Computed values

- Al$_4$As$_3$Sb (Pmm2, no. 25), -1.6% isotropic strain within the (100) plane: GFN1-xTB (tight binding) volume 22 Å³/atom
- W3MoSi8 (P2/m), -3% biaxial strain in the (010) plane: PET-MAD-S 1.6 (machine-learned potential) volume 13 Å³/atom
- ScCN (C2/m, no. 12): MACE-MPA-0 (machine-learned potential) volume 11 Å³/atom
- CaHfMoO6 (P312): MACE-MPA-0 (machine-learned potential) volume 14 Å³/atom
- H$_2$NbBiO$_6$ (R$\bar{3}$, no. 148): MACE-MPA-0 (machine-learned potential) volume 10 Å³/atom
- Ni2TeSe (P-6m2): DFT (PBE) volume 17 Å³/atom
- Ag$_5$Pb$_2$O$_6$ (P$\bar{3}$1m, no. 162): DFT (PBE) volume 16 Å³/atom; vs expt.: volume 15.13 Å³/atom (diffraction)
- MoNbN$_2$ (P$\bar{6}$m2, no. 187): PET-MAD-S 1.6 (machine-learned potential) volume 10 Å³/atom
- HfTi2Si2 (I4/mmm), -1.2% biaxial strain in the (110) plane: DFT (PBE) volume 16 Å³/atom
- In$_2$GaAlO$_6$ (Cm, no. 8), -2.4% [100] uniaxial strain: DFT (PBE) volume 12 Å³/atom
- Zr2TiC (P63/mmc), +0.8% biaxial strain in the (0001) plane: DFT (PBEsol) volume 17 Å³/atom
- SnSi$_3$O$_8$ (Cmmm, no. 65), +2% isotropic strain within the (001) plane: DFT (PBE) volume 9 Å³/atom
- NbMn$_2$P$_{12}$ (C2/c, no. 15): DFT (PBE) volume 15 Å³/atom
- LaRhPb3 (I4mm): SevenNet-0 (machine-learned potential) (remark: doubtful: it relaxed to a cell whose proportions differ from the given one's by over 8%) volume 28 Å³/atom
- α-Zn$_3$P$_2$, +1% isotropic strain within the (001) plane: DFT (PBEsol) volume 18 Å³/atom; vs expt.: unstrained Zn3P2 (P42/nmc): volume 18.59 Å³/atom (diffraction)
- Mg$_2$ZnO$_3$ (I4/mmm, no. 139), +1.5% isotropic strain within the (001) plane: rigid-ion Morse (force field) volume 10 Å³/atom
- La$_2$Ni$_8$AlGa (P$\bar{6}$m2, no. 187): PET-OMat-S (machine-learned potential) volume 15 Å³/atom
- Ga$_3$AlO$_6$ (Cm, no. 8), -1% [010] uniaxial strain: DFT (PBEsol) volume 10 Å³/atom
- HgS (P63mc), +0.75% biaxial strain in the (0001) plane: DFT (PBEsol) volume 26 Å³/atom; vs expt.: unstrained HgS (F-43m): volume 25.05 Å³/atom (diffraction)
- Sr$_2$NbTiO$_6$ (P4/mmm, no. 123), +3% isotropic strain within the (001) plane: DFT (PBEsol) volume 13 Å³/atom
- Co8GeP5 (Cmcm): DFT (PBE) volume 11 Å³/atom
- AuCo$_4$InS$_8$ (F$\bar{4}$3m, no. 216), at a pressure of 4 GPa: DFT (PBE) volume 16 Å³/atom
- LiFePO$_4$ (R$\bar{3}$, no. 148), +1.5% isotropic strain within the (0001) plane: DFT (PBE) (remark: not the ground state) volume 12 Å³/atom; vs expt.: unstrained LiFePO4 (Pnma): volume 10.41 Å³/atom (diffraction)
- InGaAsSb (R3m, no. 160), +2% isotropic strain within the (10$\bar{1}$0) plane: optB88-vdW volume 31 Å³/atom